DFT results

DFT (LDA) run on MnCoNi4 (Pmm2) finished: magnetic moment = 1.07 μB per atom
DFT-r2SCAN run on Pd3NiZn2 (P4/mmm) finished: magnetic moment = 0.15 μB per atom
HISS run on tetragonal dirubidium tetrachlorochromate (I4/mmm, no. 139) finished: magnetic moment = 0.57 μB per atom
r2SCAN+rVV10 run on orthorhombic MnCa2O3 (Immm, no. 71), on the lattice of Ca2CuO3 finished: magnetic moment = 0.58 μB per atom
DFT (LDA) run on orthorhombic V2WTaS8 (Pmm2, no. 25), +2.4% biaxial strain in the (010) plane finished: magnetic moment = 0.07 μB per atom
DD-r2SCANH run on hexagonal CuGdO2 (P63/mmc, no. 194), -3% biaxial strain in the (0001) plane, other dimensions held finished: magnetic moment = 1.75 μB per atom
PBEsol+SOC run on monoclinic RhBa3O6 (C2/m, no. 12) (remark: not the ground state) finished: magnetic moment = 0.29 μB per atom
DFT (LDA) run on orthorhombic ferrous oxide (Cmc21, no. 36), on the lattice of CoO finished: magnetic moment = 0.00 μB per atom
rev-vdW-DF2 run on tetragonal PtNiCoSc3 (I4/mmm, no. 139) finished: magnetic moment = 0.07 μB per atom
DFT-HSE06 run on tetragonal Al2FeMn (P4/mmm, no. 123), +2% biaxial strain in the (100) plane finished: magnetic moment = 1.48 μB per atom; vs experimental value: unstrained Al2FeMn (alloy, Pm-3m): saturation moment per atom 0.44 μB (2 K, SQUID)
WC run on cubic InCo2Ti (Fm-3m, no. 225) finished: magnetic moment = 0.26 μB per atom
DFT (LDA) run on tetragonal MoCs2OI5 (I4mm, no. 107) (remark: not the ground state) finished: magnetic moment = 0.11 μB per atom